Calculated properties

Holes in Ag2HgSnSe2S2 (Fmm2) was studied in HSE06+SOC, where its maximum PF/τ at 300 K with a Seebeck coefficient of at least 100 μV/K in magnitude equals 6.3 ×10¹⁰ W/(m K² s).
stannite-type Cu2ZnSiTe4 was studied in GW (G₀W₀@r²SCAN), where its calculated E_gap equals 1.14 eV. As measured, Cu2ZnSiTe4 (I-42m) has a band gap of 1.47 eV (tetragonal).
Within HSE06+SOC, Si0.0625Ge0.9375/Si0.875Sn0.125 on Ge(001) (remark: the electron barrier from the first layer into the second missed its lab check) is found to have a valence-band edge of Si0.0625Ge0.9375 above that of Si0.875Sn0.125 of 0.424 eV and a calculated energy gap of Si0.875Sn0.125 of 0.733 eV.
Within r²SCAN with HSE06 band edges, a hydrogen vacancy defect in Ba1 H1 I3 O9 (P2_1/c, #14) (chemical potentials set by the host's decomposition products) is found to have an E_f(q = +1, EF = E_VBM) of 0.06 eV.
Ni3Sn-type La3Al (P63/mmc) was studied in r2SCAN meta-GGA, where its lowest plasmon energy equals 10.81 eV.
Within r²SCAN+rVV10, magnesium silicon arsenide (001) covered by cadmium tin phosphide (100) (remark: not checked against measurements) is found to have a valence-band edge of CdSnP2 above that of MgSiAs2 of 0.03 eV.
Within r²SCAN with HSE06 band edges, a fluorine dopant on an oxygen site in Sr2V2O7 (strontium pyrovanadate) (C2/m, #12) (Wyckoff position 4i (0.37, 0, 0.71)) (remark: further charges may be stable) is found to have a crossing-point barrier for nonradiative multiphonon hole capture by the center in charge state 0 of 1.08 eV.
Mn1 Si2 Ti2 (Immm, #71) was studied in r²SCAN+SOC, where its Mn orbital magnetic moment (spin quantization axis along b) equals 0.015 Bohr magnetons and its Mn orbital magnetic moment (spin quantization axis along c) equals 0.012 Bohr magnetons.
Within r²SCAN+SOC, Si1 V1 Zr1 (P4/nmm, #129) is found to have a V orbital magnetic moment (spin quantization axis along c) of -0.010 Bohr magnetons and an orbital moment μL of V for spins parallel to the a axis of -0.010 Bohr magnetons.
Within r²SCAN+SOC, Bi1 In1 S2 (R-3m, #166) (remark: The undoped crystal's own electrons and holes change the coefficient by 10 μV/K or more up to 10²¹ per cm³ at 300 K, up to 10²¹ at 600 K and up to 10²¹ at 900 K, and the second set's often at heavier doping and lower temperature too. Those values, of which some even have their sign reversed, hang on the overlap, and on giving electrons and holes the same relaxation time. r2SCAN can close a real gap. HSE06 gives these bands no gap) is found to have a Seebeck coefficient at zero doping and T = 300 K of -1 μV K⁻¹.
Within r2SCAN meta-GGA, Au4 Sc3 Sn4 (Immm, #71) is found to have a principal component of the electric field gradient at the gold site of -7.72 ×10²¹ V/m², an asymmetry parameter of the electric field gradient at Au of 0.06, an unsigned quadrupole coupling constant (QCC) of Au of 102 MHz and a highest nuclear quadrupole resonance frequency of gold of 51.1 MHz.
Cs1 Nb1 O6 Os1 (Imma, #74) was studied in r2SCAN meta-GGA, where its Curie point Tc equals 56 K.
C on P's site in Sr3In2P4 (Pnnm) (site 4g at 0.24 0.57 0) was studied in r²SCAN+rVV10 with HSE06 band edges, where its unpaired-spin count for q = +1 equals 2.
Within r²SCAN+rVV10, Ba2AuSb2 (C2/m) is found to have a principal component of the electric field gradient at the gold site of 39.0 ×10²¹ V/m², an asymmetry parameter of the electric field gradient at Au of 0.27, an unsigned quadrupole coupling constant (QCC) of Au of 516 MHz and a highest nuclear quadrupole resonance frequency of gold of 261 MHz.
Hydrogen at an interstitial site in BaSb2O6 (barium antimonate) (P-31m, #162) was studied in DD-RSH-CAM (remark: further charges may be stable), where its (0/-1) acceptor level below the conduction band equals 0.07 eV.
Ir-193 Moessbauer spectrometry of Ir1 Pt1 Ru1 V1 (Pmmm, #47) was studied in r2SCAN meta-GGA, where its QS(Ir) equals 0.81 mm/s, its principal component of the electric field gradient at the iridium site equals 5.03 ×10²¹ V/m² and its asymmetry parameter of the electric field gradient at Ir equals 0.54.
Within r2SCAN meta-GGA, B6 Co21 Cr2 (Fm-3m, #225) is found to have a K/μ of 2.53.
NiPdCu2 (Pmmn) was studied in r²SCAN+SOC, where its Ni orbital moment for magnetization along [0 1 −0.41] equals 0.054 Bohr magnetons and its Pd orbital moment for magnetization along [0 1 −0.41] equals 0.002 Bohr magnetons.
As1 Ba6 N1 (C2/m, #12) was studied in r²SCAN+rVV10, where its site-resolved magnetic moment (N) equals -0.03 Bohr magnetons.
Electrons in W3MoSe4S4 (P3m1) was studied in HSE06+SOC, where its maximum PF/τ at 600 K with a Seebeck coefficient of at least 100 μV/K in magnitude equals 18 ×10¹⁰ W/(m K² s) and its maximum PF/τ at 900 K with a Seebeck coefficient of at least 100 μV/K in magnitude equals 34 ×10¹⁰ W/(m K² s).
P2 Pt1 Rb2 (Cmcm, #63) was studied in r²SCAN+rVV10 shifted to the HSE06 gap, where its direct absorption coefficient at 589 nm equals 7.0 per μm.
P-4m2 InGaSb2(100) [zincblende (110)] on Pnma PbBr2(100) was studied in r²SCAN+rVV10 with HSE06 band edges (remark: this method missed its lab check), where its conduction-band edge of InGaSb2 above that of PbBr2 equals -0.46 eV.
Within r²SCAN+SOC, Co2Ni5Ir (Immm) is found to have a magnetocrystalline anisotropy constant of 4.84 MJ/m³, an E_MAE of 0.39 meV per magnetic atom, an anisotropy field of 12 T, a κ (magnetic hardness) of 2.35 and an upper limit of the energy product of 218 kJ/m³.
Within r2SCAN meta-GGA, Pt1 Y2 Zn3 (Pmm2, #25) is found to have a principal component of the electric field gradient at the platinum site of 34.8 ×10²¹ V/m² and an asymmetry parameter of the electric field gradient at Pt of 0.22.
Within r2SCAN meta-GGA, Co7 Mn1 (Fm-3m, #225) is found to have an elastic anisotropy index Aᵁ of 5.5.
O21 Se6 Sr4 V2 (Fdd2, #43) (r2SCAN-optimized structure) was studied in G₀W₀@r²SCAN, plus r²SCAN's shift by spin-orbit coupling, where its calculated minimum direct energy gap equals 5.08 eV. Measurements on it find a band gap of 2.66 eV (powder, UV-vis diffuse reflectance).
Within r2SCAN meta-GGA, Co1 N3 Sr1 (C2/m, #12) (at 300 kelvin) is found to have a median heat-carrier speed of 2.3 km/s and a τ_median of heat-conducting phonons of 6.1 ps.
Within r2SCAN meta-GGA, B3 Cr2 (Cmcm, #63) is found to have a Curie-Weiss temperature θCW of 26 K.
Pd3 Se6 Te2 (R-3, #148) was studied in r2SCAN meta-GGA, where its lowest plasmon energy equals 19.00 eV and its width of the hyperbolic frequency range equals 0.00 eV.
Within r²SCAN+U shifted to the HSE06 gap, Co1 O8 V3 (P1, #1) is found to have a calculated onset–gap separation (E_onset − E_gap) of 0.23 eV, a direct absorption coefficient at 589 nm of 0.022 per μm and an ideal solar cell efficiency η (thickness L = 0.5 μm, direct absorption) of 14.8 %.
Co1 Ir1 Mn4 Si2 (P-4m2, #115) was studied in r2SCAN meta-GGA, where its C66 equals 17.7 GPa.
Ca1 Mg2 P2 (P-3m1, #164) was studied in r²SCAN+SOC, where its thermopower of the undoped material at 900 K assuming DOS-proportional scattering equals 28 μV K⁻¹.